Sr2VSnS6 [P-3m1, No. 164] (at 4.5 GPa) was studied in PET-OMat-S (machine-learned potential), where its volume equals 21.4 Å³ per atom.
Ge2Si3 [Cm, No. 8] was studied in PBEsol, where its mean distance from the Ge site to its 4 nearest neighbours equals 2.405 Å.
Within PBE, Li2Co3TaO8 [R-3m, No. 166] (remark: without LO-TO splitting) is found to have a top optical phonon of 690 cm⁻¹.
Within PBE, Li2ZrMoO6 [R3] (remark: doubtful: it includes the strain energy of another functional's geometry) is found to have an energy of formation of -2.43 eV per atom.
Experimentally, unstrained WTe2 (orthorhombic, Pmn21) has a density of 9.43 g/cm³ (298 K). 2H-WTe2 [P63/mmc] (-1.5% biaxial strain in the (0001) plane) was studied in rev-vdW-DF2, where its lattice constant a equals 3.496 Å, its lattice constant c equals 14.22 Å, its density equals 9.683 g/cm³, its mean distance to the nearest neighbour equals 2.735 Å, its shortest distance from W to its first shell of neighbours equals 2.735 Å and its longest distance from W to its first shell of neighbours equals 2.735 Å.
Within HSE06@PBE, TaSbO5 [Pm, No. 6] (+2.4% uniaxial strain along [010]) is found to have a computed band gap of 2.35 eV.
Within PBE, Pb2ZrTiO6 (lead zirconate titanate 50/50) [Fm-3m, No. 225] is found to have a lattice constant a of 8.138 Å, a density of 8.003 g/cm³ and a mean distance to the nearest neighbour of 2.169 Å.
Within PET-OMat-S (machine-learned potential), Sc3In2N5 [I4/mmm, No. 139] (remark: without LO-TO splitting) is found to have a top optical phonon of 606 cm⁻¹.
In experiments on NbO2 (I41/a) at ambient pressure, the volume is 11.71 Å³/atom (diffraction). Within PBE, NbO2 (niobium(IV) oxide) [Fm-3m, No. 225] (at 6 GPa) is found to have a volume of 10.4 Å³ per atom.
Within GFN1-xTB (tight binding), Co3NiSi4 [R3, No. 146] (-1.5% uniaxial strain along [1-100]) is found to have an energy relative to the unstrained cell of 1.307 meV/atom and a uniaxial stress, positive in tension of -2.354 GPa.
WMo3O12 [Pm, No. 6] (+2.4% biaxial strain in the (001) plane, other dimensions held) was studied in r2SCAN+rVV10, where its energy relative to the unstrained cell equals 12.18 meV/atom and its mean in-plane stress, positive in tension equals 6.025 GPa.
Hg2Zn3S2Se3 [R3m] was studied in PET-OMat-S (machine-learned potential), where its volume equals 24.9 Å³ per atom.
In the lab, HgSO4 (Pmn21) shows a volume of 12.59 Å³/atom (diffraction). HgSO4 (mercury(II) sulfate) [Pmn2_1, No. 31] was studied in SevenNet-l3i5 (machine-learned potential), where its volume equals 13.7 Å³ per atom.
Within PBE, Y2Sc2InN5 [R3m, No. 160] (-1.5% biaxial strain in the (11-20) plane) is found to have a lattice constant c of 39.87 Å, a density of 5.862 g/cm³, a mean distance to the nearest neighbour of 2.306 Å, a shortest distance from Sc to its first shell of neighbours of 2.250 Å, a longest distance from Sc to its first shell of neighbours of 2.334 Å and a strain normal to the (11-20) plane of 0.871 %.
Within PBE, Hf4Nb [P-3m1, No. 164] (remark: doubtful: it includes the strain energy of another functional's geometry) is found to have an energy of formation of 0.14 eV per atom.
SnSi2C3 [P3m1, No. 156] was studied in HSE06, where its computed smallest direct gap equals 3.443 eV.
Within PBE, Au2In [P6_3/mmc, No. 194] is found to have a density of states within about 0.2 eV of the Fermi level of 0.281 states/eV per atom.
Within MACE-MPA-0 (machine-learned potential), LaScO3 [P3m1] (remark: doubtful: the cell is unstable against strain in DFT) is found to have an elastic constant C11 of 152.1 GPa, an elastic constant C12 of 132.8 GPa, an elastic constant C13 of 62.00 GPa, an elastic constant C33 of 117.5 GPa and an elastic constant C44 of 45.18 GPa.
A sheet of InGaS2 (+1% biaxial strain in its plane) was studied in HSE06, where its computed band gap equals 2.87 eV.
When Mo3Si (Pm-3n) is measured, the formation enthalpy is -27.82 kcal/mol (298 K). A15 trimolybdenum silicide [Pm-3n, No. 223] was studied in WC (remark: doubtful: it includes the strain energy of another functional's geometry), where its energy of formation equals -0.34 eV per atom.
In3GaSe3S [P3m1, No. 156] was studied in HSE06, where its computed smallest direct gap equals 1.239 eV.
SiGe2C [P3m1] was studied in r2SCAN+rVV10, where its energy of formation equals 0.73 eV per atom.
Within PET-OMat-S (machine-learned potential), TaNbN2 [P3m1, No. 156] (remark: without LO-TO splitting) is found to have a top optical phonon of 662 cm⁻¹.
Co3GeSnS2 [R-3m] (-1% biaxial strain in the (0001) plane) was studied in PET-OMat-S (machine-learned potential), where its energy relative to the unstrained cell equals 1.759 meV/atom and its mean in-plane stress, positive in tension equals -1.943 GPa.
Within PBEsol, SrCaO2 [P-6m2, No. 187] (-1% uniaxial strain along [1-100]) is found to have a mean transverse strain of 0.249 %.
Within PBEsol, MgCdZnO3 [Cm] is found to have a mean electron mass of 0.18 electron masses.
ZrTi5C2N2 [C2, No. 5] was studied in r²SCAN, where its energy of formation equals -1.20 eV per atom.
Ca2OF2 [Cmmm, No. 65] (at 1.5 GPa) was studied in r²SCAN, where its computed smallest direct gap equals 3.875 eV.
CdZn3O4 [I-42m] was studied in r²SCAN, where its density equals 6.003 g/cm³, its mean distance to the nearest neighbour equals 2.004 Å, its lattice constant a equals 4.710 Å and its mean distance from the Cd site to its 4 nearest neighbours equals 2.193 Å.
A 2D form of GaSBr (-0.5% biaxial strain in its plane) was studied in PBEsol, where its mean distance to the nearest neighbour equals 2.441 Å, its height between the outermost atoms equals 5.577 Å, its shortest distance from Ga to its first shell of neighbours equals 2.392 Å and its longest distance from Ga to its first shell of neighbours equals 2.538 Å.
Within PBE+D3(BJ), GeSSe [P3m1, No. 156] (on the lattice of SnSSe) (remark: without LO-TO splitting) is found to have a top optical phonon of 305 cm⁻¹.
Within PBE, K3RbSeTe4 [Imm2, No. 44] is found to have an energy relative to the R3m order of -0.354 meV/atom.